Calculated properties

Compound  Symmetry  System  Functional  Remark  Result  measured
As1 Ga4 P1 Sb2  Cm  -  r2SCAN+rVV10  doubtful: it includes the strain energy of another functional's geometry  formation energy from the elements -0.3 eV/atom  -
Al2In2NAs2Sb  Pmm2  -  GGA-PBE  -  density of electronic states g(E) within roughly 0.2 eV on either side of the Fermi level 0.084 states/eV per atom  -
Pb1 Si1 Sn2  P2_1/m  -  GGA-PBEsol  -  V/N 32 Å^3/atom  -
wurtzite SiGe  P63mc  -  WC  doubtful: it includes the strain energy of another functional's geometry  formation energy from the elements 0.0 eV/atom  -
Cu3Au-type PtCu3  -  at 2.5 gigapascals  revPBE  -  V/N 13 Å^3/atom  -
marcasite-type iron diphosphide  -  ε_biax = +4.5% in the (001) plane  r²SCAN  -  computed minimum direct band gap 0.838 eV  -
Ge1 Mg2 O4 Zn1  Amm2  -  DFT-LDA  -  electron band mass 0.83 m0  -
hexagonal sodium phosphide  -  -  CHGNet 0.3.0 (machine-learned potential)  -  Voigt–Reuss–Hill shear modulus 8.77 GPa; Young's modulus E in the Hill approximation 23.87 GPa; c11 45.30 GPa; c12 28.25 GPa; c13 15.37 GPa; c33 49.40 GPa  -
Nb1 S4 W1  -  two-dimensional structure  r²SCAN  -  lowest zone-centre optic mode frequency (negative when imaginary) 134.8 1/cm  -
Li1 S6 Ti3  P-3m1  +3% biaxial strain in (0001), no Poisson relaxation  vdW-DF-cx  -  density of electronic states g(E) within roughly 0.2 eV on either side of the Fermi level 0.441 states/eV per atom  -
normal spinel Mg2SnO4  Fd-3m  -  GGA-PBE  -  ε(0) 10  Mg2SnO4 (alloy, Fd-3m): static permittivity = 7.6 (microwave cavity)
Al1 C1 Hf1 Nb1  P-6m2  -  SevenNet-l3i5 (machine-learned potential)  -  incompressibility 142 GPa  -
cubic tungsten trioxide  -  -  GW (G0W0 from PBE)  -  computed bandgap energy 0.9 eV  WO3 (monoclinic, P21/c): band gap = 2.8 eV
V4AlC3 MAX phase  P6_3/mmc  +4.5% biaxial strain in (0001), no Poisson relaxation  WC  -  density of electronic states g(E) within roughly 0.4 eV on either side of the Fermi level 0.561 states/eV per atom  -
Co3 Ni3 Pt2  P4mm  -  DFT-LDA  -  largest local magnetic moment (spin contribution) 1.755 μB  -
Ag4 Cu1 In1 Sn2  Pm  ε_biax = -3% in the (010) plane  GGA-PBE  -  density of electronic states g(E) within roughly 0.2 eV on either side of the Fermi level 0.329 states/eV per atom; mean biaxial stress (tension positive) -1.969 GPa  -